{"compound": "AgNO2", "space_group": "Imm2", "system": "sheet, 3 layers", "method": "LDA", "ionization energy [eV]": 6.65}
{"compound": "C1 Ge5(11-20)", "space_group": "P3m1, No. 156", "system": "3.8 Å thick", "method": "PBEsol", "ionization energy [eV]": 4.67}
{"compound": "InGaNSb", "space_group": "P3m1", "system": "(11-20) surface, 3.9 Å film", "method": "vdW-DF-C09", "ionization energy [eV]": 4.86}
{"compound": "ordered Al0.25Ga0.75Te", "system": "2D slab", "method": "r2SCAN", "ionization energy [eV]": 5.18}
{"compound": "Ga3PAs2", "space_group": "Imm2", "system": "(010) surface, 17.8 Å film", "method": "PBEsol", "ionization energy [eV]": 4.98}
{"compound": "Au1 Cu1 Li4 Sb2(11-20)", "space_group": "R3m, No. 160", "system": "11.3 Å thick", "method": "PBEsol", "ionization energy [eV]": 3.65}
{"compound": "zinc-blende GaSb(110)", "space_group": "F-43m, No. 216", "system": "13.0 Å thick", "measured": "ionisation energy = 4.79 eV (single crystal, (110) face, 1x1 surface)", "method": "SCAN", "ionization energy [eV]": 4.61}
{"compound": "H1 In1 O2(100)", "space_group": "Pmn2_1, No. 31", "system": "8.3 Å thick", "method": "PW91", "ionization energy [eV]": 6.09}
{"compound": "ordered GeSe0.5Te0.5(010)", "space_group": "Cm, No. 8", "system": "10.1 Å thick", "method": "WC", "ionization energy [eV]": 4.91}
{"compound": "ordered Si0.5Ge0.5C", "system": "2D slab", "method": "LDA", "ionization energy [eV]": 5.04}
{"compound": "ordered Ga0.25Al0.75N(11-20)", "space_group": "P3m1, No. 156", "system": "6.3 Å thick", "method": "PBEsol", "ionization energy [eV]": 5.88}
{"compound": "ordered Hg0.5Zn0.5Se0.5Te0.5(11-20)", "space_group": "P3m1, No. 156", "system": "6.4 Å thick", "method": "PBEsol", "ionization energy [eV]": 5.43}
{"compound": "Al2 O7 Si2(001)", "space_group": "C2/c, No. 15", "system": "13.2 Å thick", "method": "r2SCAN", "ionization energy [eV]": 6.91}
{"compound": "wurtzite ZnO(10-10)", "space_group": "P6_3mc, No. 186", "system": "5.6 Å thick", "measured": "ionisation energy = 7.82 eV ((10-10) face)", "method": "PBEsol", "ionization energy [eV]": 5.88}
{"compound": "RbScO2", "space_group": "R-3m", "system": "(11-20) surface, 9.6 Å film", "method": "LDA", "ionization energy [eV]": 3.85}
{"compound": "rock-salt MgS(110)", "system": "5.5 Å thick", "method": "PBEsol", "ionization energy [eV]": 4.71}
{"compound": "theta-Al2O3(100)", "system": "11.6 Å thick", "method": "PW91", "ionization energy [eV]": 7.12}
{"compound": "alpha-NaN3(100)", "system": "17.7 Å thick", "method": "HSE06@PBE", "ionization energy [eV]": 6.28}
{"compound": "Br1 Cl5 Mg3", "system": "2D slab", "method": "PW91", "ionization energy [eV]": 7.98}
{"compound": "Li1 Ni1 O2(100)", "space_group": "C2/m, No. 12", "system": "9.5 Å thick", "method": "LDA", "ionization energy [eV]": 6.46}
{"compound": "beta-Si3N4(0001)", "space_group": "P6_3/m, No. 176", "system": "5.8 Å thick", "method": "PBEsol", "ionization energy [eV]": 6.24}
{"compound": "ordered Sc0.5Ga0.5N(10-10)", "space_group": "R-3m, No. 166", "system": "5.4 Å thick", "method": "optB88-vdW", "ionization energy [eV]": 3.86}
{"compound": "Cr2F3Cl3", "system": "Co substituting for Cr in a sheet, 25% Co", "method": "HSE06", "remark": "doubtful", "ionization energy [eV]": 8.14}
{"compound": "As1 Cd2 Mg1 P1(11-20)", "space_group": "P3m1, No. 156", "system": "6.3 Å thick", "method": "revPBE", "ionization energy [eV]": 4.80}
{"compound": "S1 Sr1", "system": "thin (001)-oriented layer, with a thickness of about 9 Å", "method": "PBE+D3(BJ)", "ionization energy [eV]": 4.47}
{"compound": "Hf2ZrS4Te2", "system": "neutral Hf vacancy in a sheet, 36-atom cell", "method": "PBE", "ionization energy [eV]": 5.69}
{"compound": "Hg1 Se3 Zn2(100)", "space_group": "Imm2, No. 44", "system": "6.1 Å thick", "method": "PBE+D3(BJ)", "ionization energy [eV]": 5.51}
{"compound": "ordered GaSe0.5S0.5", "space_group": "R3m, No. 160", "system": "2D slab, 3-layer stack", "method": "HSE06@PBE", "remark": "doubtful", "ionization energy [eV]": 5.56}
{"compound": "ordered Ga0.5Al0.5N(100)", "space_group": "Pmn2_1, No. 31", "system": "9.5 Å thick", "method": "HSE06@PBE", "ionization energy [eV]": 6.77}
{"compound": "w-BN", "space_group": "P63mc", "system": "(11-20) surface, 3.8 Å film", "method": "HSE06@PBE", "ionization energy [eV]": 7.08}
{"compound": "hexagonal Na3Bi(0001)", "space_group": "P6_3/mmc, No. 194", "system": "4.8 Å thick", "method": "PBEsol", "ionization energy [eV]": 2.78}
{"compound": "scheelite-type PbWO4(001)", "system": "14.9 Å thick", "method": "PBE", "ionization energy [eV]": 7.18}